Calculated properties

We ran WC on HfSn2SiO8 (space group P-1) and found that its calculated band-gap energy is 2.28 eV.

We ran DFT (PBEsol) on a (100)-oriented surface of tetragonal GaAl2P3 (space group I-4m2) (film 7.7 angstroms in thickness) and found that its CBM depth below vacuum is 4.40 eV.

We ran HSE06@PBE on a (001)-oriented surface of beta-GaAlO3 (film 11.2 angstroms in thickness) and found that its valence band maximum below the vacuum level is 8.37 eV.

When Sb substituting for Pt (next to 2 S and 4 Se) in Pt2SSe3 (space group Pm) (12.5% Sb) is calculated with DFT-LDA (remark: doubtful: it relaxed to a cell whose proportions differ from the given one's by over 8%), the density of states within about 0.4 eV of the Fermi energy is 0.305 states/eV per atom.

We ran PET-OMat-S (machine-learned potential) on monoclinic CsLi2AuS2 (space group C2/m) and found that its Hill-averaged shear modulus G_H is 5.38 GPa, its isotropic Young's modulus in the Voigt–Reuss–Hill (VRH) scheme is 13.73 GPa, its Γ-point frequency of the computational cell's topmost phonon branch is 578.3 cm⁻¹, its polycrystalline Poisson's ratio ν (Hill average) is 0.275, its polycrystalline P-wave velocity is 2.237 km s⁻¹ and its polycrystalline transverse sound velocity is 1.246 km s⁻¹.

When trigonal In3GaSe3S (space group P3m1) is calculated with r2SCAN+D4, the calculated maximum bandgap in the neighbourhood of the Fermi energy is 0.767 eV and the calculated gap between the highest occupied and lowest unoccupied levels is 0.767 eV.

We ran HSE06@PBE on a 2D sheet of monoclinic SnPtS4 (space group P2/m) (layer count 1) and found that its calculated band-gap energy is 2.07 eV.

When the (110) surface of Na3Cl2Br (space group I4/mmm) (8.6 Å film) is calculated with DFT-LDA, the valence band maximum below the vacuum level is 6.82 eV.

When monoclinic Ga5As4Sb (space group Cm) is calculated with DFT-LDA, the unit cell dimension a is 6.999 Å, the b-axis length is 4.047 Å and the c lattice constant is 16.70 Å.

When rhombohedral NaScSTe (space group R3m) is calculated with HSE06 hybrid DFT, the calculated band-gap energy is 1.39 eV.

When a (010) thin film of ZrO2 (about 8 Å thick, with tin in place of the outermost zirconium) is calculated with DFT (PBE), the CBM depth below vacuum is 4.13 eV.

We ran DFT (PBE) on a (100)-oriented surface of tetragonal LaNi2P2 (space group I4/mmm) (film 4.0 angstroms in thickness) and found that its electron work function is 3.53 eV.

We ran PBE+D3 on a sheet of Ga2SeS (space group P3m1) (1 layer) and found that its calculated minimum direct band gap is 2.223 eV.

We ran r2SCAN+SOC on a neutral Y vacancy in tetragonal Y2BiO2 (space group I4/mmm) ((001) biaxial strain ε = -0.75% (indexed on the ordered crystal's axes), 25 atoms per cell, elemental reference states) (remark: doubtful: it includes the strain energy of another functional's geometry) and found that its formation energy is 7.55 eV.

When a 2D sheet of Mo4S6TeSe is calculated with r2SCAN meta-GGA (remark: doubtful), the hole conductivity effective mass (directional harmonic mean) is 3.308 m_0.

We ran HSE06@PBE on CdZnSe2 (space group P-4m2) and found that its calculated band-gap energy is 1.71 eV. Measurements on CdZnSe2 (alloy, F-43m) find a band gap of 2.1 eV (experimental value quoted from Adachi's 2009 compilation).